First-principles data

crystal & space group & system & method & remark & result & expt. \\
\hline
Co6 Hf1 Si6 Ta1 Ti1 & Fmm2, #42 & P = 15 GPa & DFT (PBEsol) & - & computed band gap 0.00 eV & - \\
In2 O11 Si4 & P$\bar{1}$, #2 & - & MACE-MPA-0+D3(BJ) (machine-learned potential) & without LO-TO splitting & highest optical phonon frequency at Γ 1010 cm^-1 & - \\
Ba1 K2 O4 Pt1 & I$\bar{4}$m2, #119 & under biaxial strain of -2% in the (001) plane & r2SCAN meta-GGA & - & R(589 nm) 24.12 %; index of refraction at 589 nm 1.376; absorption index k at 589 nm 1.268; index of refraction at 193 nm 2.308; absorption index k at 193 nm 1.048 & - \\
Cd3 Hg2 S1 Se4 & R3m, #160 & +1% uniaxial deformation along [0001] & MS-PBEl & - & atomic volume 29.0 A^3/atom & - \\
Br2 Fe1 I2 Li1 & C2, #5 & under biaxial strain of -0.75% in the (001) plane & DFT (PBEsol) & - & maximum local spin moment 3.566 Bohr magnetons; E$_{strain}$ 0.186 meV per atom; mean in-plane normal stress in the tension-positive convention -0.121 GPa & - \\
YCdAl & P63/mmc & - & PET-OMat-S (machine-learned potential) & without LO-TO splitting & highest optical phonon frequency at Γ 270 cm^-1 & - \\
O12 Sc6 W1 & R$\bar{3}$, #148 & +2% uniaxial deformation along [1$\bar{1}$00] & MACE-MPA-0 (machine-learned potential) & - & atomic volume 11.8 A^3/atom & unstrained O12 Sc6 W1 (R-3): volume 11.64 Å³/atom (diffraction) \\
Au6InSb & Pmm2 & -1.5% uniaxial strain along [100] & DFT (PBEsol) & doubtful: the k-mesh, or the interpolation on it, may be too coarse & average DOS within approximately ±0.2 eV of the Fermi level 0.316 states/eV per atom & - \\
Bi1 Li1 O3 & R3c, #161 & - & r2SCAN meta-GGA & - & E$_f$ -1.37 eV atom⁻¹ & - \\
Re2 Se5 Te3 W2 & P3m1, #156 & - & r²SCAN+D3(BJ) & doubtful: it includes the strain energy of another functional's geometry & E$_f$ -0.22 eV atom⁻¹ & - \\
Ba1 S6 Ta2 & C2/m, #12 & under biaxial strain of -1% in the (100) plane & HSE06 hybrid DFT & - & computed band gap 2.01 eV & - \\
Al3 As2 Ga5 P6 & Cm, #8 & - & rSCAN & - & computed E$_g$ (direct) 2.034 eV & - \\
Al1 Cl1 S1 & R3m, #160 & - & rev-vdW-DF2 & - & energy at which optical absorption first reaches 10 per micrometre 4.764 eV; R(589 nm) 13.56 %; index of refraction at 589 nm 2.166; absorption index k at 589 nm 0.000; index of refraction at 193 nm 2.237; absorption index k at 193 nm 1.620 & - \\
Pb1 Se1 Sn1 Te1 & P4mm, #99 & +3% uniaxial deformation along [001] & DFT (PBEsol) & - & lattice parameter a 4.378 Å; lattice constant c 12.84 Å; ρ 7.186 g cm⁻³; mean nearest-neighbor separation 2.957 Å; minimum first-shell distance around Se 2.798 Å; maximum distance from Se to its first-shell neighbors 3.432 Å & - \\
Cd3 Hg1 S7 Zn3 & R3m, #160 & - & r2SCAN meta-GGA & - & direction-averaged hole mass m$_h$ (harmonic mean) 0.455 mₑ & - \\
Mn2P & P63/mmc & - & r2SCAN meta-GGA & - & E$_f$ 0.07 eV atom⁻¹ & - \\